First-principles data

[PBEsol] orthorhombic Ru₃Al₂B₂ (Cmmm), (1 0 0)-oriented surface, 6.0 Å film: surface formation energy = 2.87 J/m2
[r2SCAN] LiAl5O8 (P4332): length of lattice vector a = 7.906 angstrom; vs expt.: a = 7.908 Å (spinel type, ordered)
[r2SCAN+D3(BJ)] monoclinic AuAsO₃ (C2/m), neutral Au_As, 30-atom cell, from the pure elements: defect formation enthalpy ΔHf = 5.00 eV
[HISS] monoclinic TaNb₄Si₃ (C2/c), neutral V_Nb, 32-atom cell: DOS within ~0.4 eV of EF = 0.424 states/eV per atom
[MACE-MPA-0 (machine-learned potential)] monoclinic InAuNiSn (C2/m), (0 1 0)-oriented surface, 4.1 Å film: surface formation energy = 0.71 J/m2
[r2SCAN+rVV10] MnNi2Zn (Fm-3m), neutral Zn vacancy, 32-atom cell, from the pure elements: defect formation enthalpy ΔHf = 2.48 eV
[HSE06] tetragonal Sc₅IrNi₄ (P4/mmm), (1 1 0)-oriented surface, 6.6 Å film: theoretical bandgap energy = 0.00 eV
[PBEsol] Li₅CuO₄, thin film exposing the (100) face, about 10 Å thick (on the ordered crystal's own axes), with K for the outermost Li: average nearest-neighbor distance = 1.932 angstrom, z_max − z_min of the atomic positions = 10.21 angstrom, nearest-neighbour distance from a substitution site to the rest of the slab = 2.338 angstrom
[PET-OMAD-S (machine-learned potential)] Hg6TeSSe4 (Cm): B0 = 49 GPa
[r2SCAN] trigonal Cd₃HgSe₃Te (P3m1): length of lattice vector a = 4.421 angstrom, c-axis lattice parameter = 14.41 angstrom
[r2SCAN] Ti4CO5 (C2/m), (100) surface, 18.3 Å film: theoretical bandgap energy = 0.00 eV
[HSE06] monoclinic Ga₂Si₂O₇ (C2/m): theoretical largest energy gap near the Fermi level = 5.741 eV, theoretical ε(lowest unoccupied) − ε(highest occupied) = 5.741 eV
[v2-sregTM] monoclinic MnRuBi₄ (P2/m): net magnetic moment μ = 0.59 μB/atom
[HSE06] monoclinic K₂Mg₃SiP₄ (C2), Cu_Mg (site 1 of 3), 1 in 9: theoretical largest energy gap near the Fermi level = 1.721 eV, theoretical ε(lowest unoccupied) − ε(highest occupied) = 0.000 eV
[r2SCAN] monoclinic SnGe₇Si₄ (Pm), neutral Hᵢ, 24-atom cell: maximum displacement of a host atom from its unrelaxed position = 0.619 angstrom
[MACE-MPA-0 (machine-learned potential)] TaNi3 (Fmmm): atomic volume = 12.5 Å^3/atom; vs expt.: TaNi3 (Pmmn): volume = 12.22 Å³/atom (diffraction)
[optB86b-vdW] monoclinic CuGaOS (P2₁/c), (1 1 0)-oriented surface, 8.9 Å film (remark: doubtful: it includes the strain energy of another functional's geometry): surface formation energy = 0.46 J/m2
[HSE06] hexagonal erbium (P6₃/mmc): DOS within ~0.2 eV of EF = 0.589 states/eV per atom, electron spin polarization in an energy window around EF = -11.65 %, maximum local spin moment = 3.442 Bohr magnetons; vs expt.: ordered moment = 9 μB (hcp, for Er, neutron diffraction)
[HSE06] La3InO (R-3m): DOS within ~0.4 eV of EF = 0.522 states/eV per atom
[HSE06] Rh5Zn (P4/mmm), (101) surface, 13.1 Å film: theoretical bandgap energy = 0.00 eV
[WC] K3SiTe3 (C2/m), neutral Te vacancy (7-fold site), 28-atom cell, from the pure elements (remark: doubtful: it includes the strain energy of another functional's geometry): defect formation enthalpy ΔHf = 1.85 eV
[AM05] rock-salt PbTe (Fm-3m), Nb substituting for Pb, 1 in 16 (remark: doubtful): substitution energy E_sub = 2.23 eV
[HSE06] trigonal TaNbW₄ (P3̄m1): DOS within ~0.2 eV of EF = 0.392 states/eV per atom
[HSE06] SrCa2Cu2 (P4/mbm), Y substituting for Sr, 1 in 6 (remark: doubtful: it includes the strain energy of another functional's geometry): substitution energy E_sub = -0.18 eV